{"formula": "Al1 Ga3 La2 Ni2", "sg": "Amm2, orthorhombic", "case": "ε_biax = +3% in the (010) plane", "xc": "PBE", "volume [Å³ per atom]": 21.2}
{"formula": "Pt2Mo-type VNi2", "sg": "Immm", "xc": "MEAM (force field)", "remark": "doubtful: it relaxed to a cell whose proportions differ from the given one's by over 8%", "volume [Å³ per atom]": 12.1, "observed": "volume = 11.57 Å³/atom (diffraction)"}
{"formula": "Cr1 Mo1 Ni2", "sg": "P4/mmm, tetragonal", "case": "ε_biax = -2.4% in the (001) plane", "xc": "PBE", "remark": "doubtful", "volume [Å³ per atom]": 11.9}
{"formula": "zirconium nitride (ZrN)", "sg": "P63/mmc, hexagonal", "xc": "r2SCAN", "volume [Å³ per atom]": 12.1, "observed": "ZrN (Fm-3m): volume = 11.99 Å³/atom (diffraction)"}
{"formula": "ditantalum nitride (Ta2N)", "sg": "P-3m1, trigonal", "xc": "LDA", "volume [Å³ per atom]": 12.9}
{"formula": "H2 Sc1 Ta1", "sg": "Pmmm, orthorhombic", "xc": "PBEsol", "volume [Å³ per atom]": 11.2}
{"formula": "Ru9Rh", "sg": "P-6m2", "case": "-2.4% biaxial strain in the (0001) plane", "xc": "r2SCAN", "volume [Å³ per atom]": 13.1}
{"formula": "tungsten mononitride (WN)", "sg": "P63mc, hexagonal", "xc": "PBEsol", "volume [Å³ per atom]": 10.0, "observed": "WN (P-6m2): volume = 10.23 Å³/atom (diffraction)"}
{"formula": "Ni2 Sb1 Te2", "sg": "P63/mmc, hexagonal", "xc": "rev-vdW-DF2", "volume [Å³ per atom]": 20.9, "observed": "volume = 20.75 Å³/atom (diffraction)"}
{"formula": "C1 In1 Sc1 Ta1", "sg": "P63mc, hexagonal", "xc": "PBEsol", "volume [Å³ per atom]": 16.3}
{"formula": "Ge1 In3", "sg": "Fm-3m, cubic", "xc": "PET-OMat-S (machine-learned potential)", "volume [Å³ per atom]": 25.7}
{"formula": "Al3 Ta1 Ti2", "sg": "Pmmm, orthorhombic", "xc": "EAM (force field)", "remark": "doubtful: it relaxed to a cell whose proportions differ from the given one's by over 8%", "volume [Å³ per atom]": 17.6}